SnSi4C5 (space group I-4m2); r2SCAN; volume per atom: 11 Å³/atom
Hf3NbO8 (space group Pm-3m), +3% (001) biaxial strain; PET-OMat-S (machine-learned potential); volume per atom: 11 Å³/atom
pyrargyrite Ag3SbS3, P = 1 GPa; PBE; volume per atom: 23 Å³/atom; vs measured: Ag3SbS3 (R3c) at ambient pressure: volume = 21.91 Å³/atom (diffraction)
AuGaBr4 (space group C2/m), P = 3 GPa; PBE+D3; volume per atom: 26 Å³/atom
SiC7 (space group P-43m); PET-OMat-S (machine-learned potential); volume per atom: 7 Å³/atom
monoclinic NaN3, P = 6 GPa; rev-vdW-DF2; volume per atom: 12 Å³/atom
SiPI (space group P3m1); rev-vdW-DF2; volume per atom: 24 Å³/atom
ordered Cd0.5Zn0.5Te (space group P-4m2); MS2; volume per atom: 31 Å³/atom